Compound & Space group & Case & Method & Remark & Result & measured \\
\hline
Sr₂Cu₂ZnO₂Se₂ & I4/mmm & - & MACE-MPA-0 (machine-learned potential) & - & lowest ω_opt(Γ) (< 0 if imaginary) 22.59 cm⁻¹ & - \\
Ca₂FeO₃ & Immm & - & hybrid DFT (HSE06) & doubtful; without LO-TO splitting & highest optical phonon frequency at Γ 687 cm⁻¹ & - \\
Na2SeO4 & I-42m & on the lattice of Na2TeO4 & DFT (r2SCAN) & - & computed Eg^dir 4.603 eV & - \\
Nb₄Mo₃Ir & Pmmm & - & DFT-PBEsol & - & average volume per atom 16.2 A^3/atom & - \\
TaNbSi₂C₄ & P3m1 & (101̄0) plane strained biaxially by -4.5%, remaining dimensions unchanged & hybrid DFT (HSE06) & - & strain energy per atom 88.14 meV atom⁻¹; average of the two in-plane principal stresses (tension taken as positive) -28.37 GPa & - \\
rock salt SrO & - & biaxial ε∥ = +2.4%, (110) plane & DFT (r2SCAN) & - & average volume per atom 17.9 A^3/atom & unstrained SrO (Fm-3m): volume = 14.99 Å³/atom (diffraction) \\
Sn₃CSi & R3m & - & DFT (r2SCAN) & - & near-Fermi-level density of states (DOS, window half-width ≈ 0.2 eV) 0.200 states/eV per atom & - \\
CdHgZn₂Te₃Se & Cm & - & MACE-MPA-0+D3(BJ) (machine-learned potential) & - & Hill shear modulus 14.80 GPa; Hill-averaged Young's modulus 40.13 GPa; largest normal-mode wavenumber at the simulation cell's Brillouin-zone center 188.2 cm⁻¹; ΔH_mix relative to CdHgZn₂Se₄ (P4̄2m) and CdHgZn₂Te₄ (P4̄2m) 9.793 meV atom⁻¹; polycrystalline Poisson's ratio ν (Hill average) 0.356; longitudinal wave velocity of the polycrystalline aggregate 3.263 km s⁻¹ & - \\
MgCd₂Zn₅Se₈ & P3m1 & - & DFT (r2SCAN) & - & conduction-band effective mass 0.13 m₀ & - \\
HgPb₂ICl₃ & Cm & - & DFT (r2SCAN) & - & mass per unit volume 5.317 g/cm3; mean NN distance 2.955 Å; lattice constant a 16.86 Å; b-axis lattice constant 4.429 Å; unit cell dimension c 7.983 Å; β (conventional cell) 117.3 degrees & - \\
KBiSTe & R3m & - & DFT (r2SCAN) & - & formation enthalpy -0.82 eV atom⁻¹ & - \\
BaSrN₂Cl & P1̄ & - & hybrid DFT (HSE06) & - & formation enthalpy -1.18 eV atom⁻¹ & - \\